Calculated properties

PET-OMAD-S (machine-learned potential) predicts that Ge3Si3N8 (R-3m) has a cell volume per atom of 9.1 Å³/atom.
GFN1-xTB (tight binding) gives Ti₈CN₃ (C222) a cell volume per atom of 12.4 Å³/atom.
PBEsol predicts that Ba₄BiSb (I4mm) has a cell volume per atom of 42.4 Å³/atom.
PBE+D3(BJ) predicts that SnCuO₂ (P4mm) has a cell volume per atom of 15.3 Å³/atom.
r²SCAN+D3(BJ) predicts that MoSSe (P-3m1) has a cell volume per atom of 19.1 Å³/atom.
MACE-MPA-0 (machine-learned potential) predicts that ZrMo₂N₃ (Cmc2₁) has a cell volume per atom of 11.0 Å³/atom.
PBE gives zinc metasilicate (ZnSiO₃) (R32) a cell volume per atom of 9.2 Å³/atom. As measured, ZnSiO3 (C2/c) has a volume of 11.05 Å³/atom (diffraction).
PBEsol gives Ca₄Ti₂SiGeO₁₂ (I4/mmm) a cell volume per atom of 10.6 Å³/atom.
PBEsol gives Si₂COS (Cc) a cell volume per atom of 15.7 Å³/atom.
LDA predicts that NiSb2 (Pnnm) has a cell volume per atom of 20.3 Å³/atom. Measurements on NiSb2 (Pnnm) find a volume of 19.00 Å³/atom (diffraction).
r²SCAN predicts that InAl2P3 (Imm2) has a cell volume per atom of 22.0 Å³/atom.
PET-OMAD-S (machine-learned potential) predicts that ordered SnS₁.₅Te₀.₅ (Imm2) has a cell volume per atom of 25.2 Å³/atom.
SevenNet-0 (machine-learned potential) predicts that Na₂CuW₂O₈ (P1̄) has a cell volume per atom of 12.9 Å³/atom.
PBEsol gives CaHfIrZn (F4̄3m) a cell volume per atom of 18.3 Å³/atom.
BLYP gives CuAlHf2O6 (R3) a cell volume per atom of 11.6 Å³/atom.
PBE+D3(BJ) predicts that HfSnS₂Se₂ (P2/m) has a cell volume per atom of 23.8 Å³/atom.
MACE-MPA-0 (machine-learned potential) gives ordered ZnS₀.₅Se₀.₅ (Pmc2₁) a cell volume per atom of 22.0 Å³/atom.
PBE gives MgCd₄ZnO₆ (Cm) a cell volume per atom of 12.3 Å³/atom.
MACE-MPA-0 (machine-learned potential) predicts that MnFePdNi₂Pt₃ (Amm2) has a cell volume per atom of 13.9 Å³/atom.
PBEsol gives NiAs-type SnCu (P6₃/mmc) a cell volume per atom of 18.3 Å³/atom. In the lab, SnCu (P63/mmc) shows a volume of 19.33 Å³/atom (diffraction).
PBEsol gives LaMg₄ (Fmmm) a cell volume per atom of 26.9 Å³/atom.
LAK gives Pb₄TeSSe₂ (I4/mmm) a cell volume per atom of 32.1 Å³/atom.
rigid-ion Morse (force field) predicts that SnGeO4 (P21/c) has a cell volume per atom of 10.6 Å³/atom.
PBE gives Pb3SSeTe (P3m1) a cell volume per atom of 30.7 Å³/atom.
MACE-MPA-0+D3(BJ) (machine-learned potential) gives La₄Pt₄BiSb₃ (P4̄3m) a cell volume per atom of 25.9 Å³/atom.
BLYP gives zinc-blende InAs (F-43m) a cell volume per atom of 31.8 Å³/atom. As measured, InAs (F-43m) has a volume of 27.79 Å³/atom (diffraction).
SevenNet-l3i5 (machine-learned potential) predicts that bismite (bismuth(III) oxide) has a cell volume per atom of 17.1 Å³/atom. In the lab, it shows a volume of 16.47 Å³/atom (diffraction).
CHGNet 0.3.0 (machine-learned potential) gives NiAu (C2/m) a cell volume per atom of 14.5 Å³/atom.
PBEsol gives MgCdTiSnO₆ (R3) a cell volume per atom of 11.6 Å³/atom.
PBEsol gives calcium fluoride (CaF₂) (Fm3̄m) a cell volume per atom of 13.3 Å³/atom. When it is measured, the volume is 13.50 Å³/atom (100 K, diffraction).
revPBE+D3(BJ) predicts that Sb₂AsNF (C2/m) has a cell volume per atom of 18.9 Å³/atom.
r²SCAN+SOC predicts that GaSb (P4/nmm) (remark: doubtful: it relaxed to a cell whose proportions differ from the given one's by over 8%) has a cell volume per atom of 26.8 Å³/atom.